DFT results

| crystal | space group | system | experiment | method | remark | theoretical band-gap energy [eV] |
|---|---|---|---|---|---|---|
| ordered InGa₀.₅Al₀.₅O₃ | P6̄m2 | - | - | HSE06@PBE | - | 3.72 |
| zinc-blende SiGe | F-43m | +2.4% biaxial strain in the (110) plane, other dimensions held | Si0.5Ge0.5 (alloy, amorphous): optical gap = 1.43 eV (film, hydrogenated a-Si,Ge:H, about 50 at.% Ge, magnetron sputtered, Tauc plot) | GW (G0W0 from PBE) | - | 0.92 |
| VRuN | I-4m2 | - | - | DFT (PBE) | - | 0.00 |
| AlTaO₄ | I4̄m2 | - | - | r2SCAN meta-GGA | - | 2.73 |
| Sn2GeSiO8 | P2/m | -1% biaxial strain in the (001) plane | - | HSE06 hybrid DFT | - | 3.44 |
| NiMoAl₁₀ | P312 | biaxially strained by -0.5% in the (0001) plane | - | rSCAN | - | 0.00 |
| GaAl3N4 | P3m1 | - | GaAl3N4 (alloy, P63mc): band gap = 5.2 eV (film, doped, 295 K, photoluminescence) | GLLB-SC | - | 5.27 |
| SiO2 | P6222 | +1.6% biaxial strain in the (10-10) plane | unstrained SiO2 (amorphous, fused silica): band gap = 8.9 eV | DFT (PBEsol) | - | 5.35 |
| CrOsO₆ | P4/mbm | biaxially strained by -0.5% in the (001) plane | - | DFT (PBEsol) | - | 0.00 |
| RuFeTe₂Se₂ | P2/m | biaxially strained by +1% in the (100) plane | - | HSE06 hybrid DFT | doubtful | 0.67 |
| Cd5PbS6 | Cm | - | - | PBE0@PBE | - | 2.46 |
| PbSi₅N₈ | R3̄m | - | - | HSE06@PBE | - | 2.15 |
| MgLuIn₃Tl₃ | P4̄m2 | biaxially strained by +0.5% in the (001) plane | - | DFT (PBEsol) | - | 0.00 |
| Sr₂AsF | P4/mmm | biaxially strained by -3% in the (001) plane | - | r2SCAN meta-GGA | - | 0.50 |
| InBN₂ | P4̄m2 | - | - | DFT-LDA | - | 0.93 |
| Ag₅NiSn₂ | Pmm2 | -1% uniaxial deformation along [100] | - | DFT (PBEsol) | - | 0.00 |
| GeSc2S2Te2 | Imm2 | - | - | HSE06 hybrid DFT | - | 0.79 |
| HfW₄NbC₆ | P3m1 | lattice parameters set to HfTa₄NbC₆ values | - | LDA (VWN) | - | 0.00 |
| ZnH₂O₂ | - | freestanding sheet | - | r2SCAN meta-GGA | - | 2.90 |
| NaTaS₃ | Amm2 | - | - | DFT (PBEsol) | - | 0.00 |
| Na₂LiSbO₄ | P6̄m2 | biaxially strained by +1% in the (0001) plane | - | RPBE | - | 0.00 |
| SnO₂ | P6₂22 | - | SnO2 (rutile, P42/mnm): band gap = 3.6 eV (single crystal) | HSE06@PBE | - | 3.46 |
| ordered W₀.₅Mo₀.₅Se₀.₅Te₁.₅ | P3m1 | ε_biax = +2.4% in the (0001) plane, all other strains zero | - | PBE0@PBE | - | 1.44 |
| CdS | P6₃/mmc | biaxially strained by +3% in the (112̄0) plane | unstrained CdS (hexagonal, P63mc): band gap = 2.42 eV | GW (G0W0 from PBE) | - | 0.84 |
| AlB₅N₆ | P3m1 | -1% uniaxial deformation along [11̄00] | - | GFN1-xTB (tight binding) | - | 0.70 |
| Mg₆S₄TeSe | P3 | ε_biax = -3.6% in the (0001) plane, all other strains zero | - | PBE0@PBE | - | 4.50 |
| YScGaN₃ | P3m1 | - | - | DFT (PBE) | - | 0.77 |
| ZnCdSc4O8 | F-43m | - | - | HSE06 hybrid DFT | - | 4.75 |
| ordered ZnGa₀.₅Al₁.₅O₄ | Cm | biaxially strained by +1.5% in the (001) plane | - | PBEsol+D3(BJ) | - | 2.07 |
| MnTe | Fm3̄m | ε_biax = +1.5% in the (111) plane, all other strains zero | unstrained MnTe (NiAs type, P63/mmc): band gap = 1.3 eV | HSE06 hybrid DFT | not the ground state | 0.00 |
| AuPd₉In₂ | Cmmm | under 6 GPa pressure | - | optB88-vdW | - | 0.00 |
| Zr2Fe | I4/mcm | +1% uniaxial strain along [100] | unstrained Zr2Fe (C16, I4/mcm): band gap = 0 eV (a metal, no gap) | SCAN | - | 0.00 |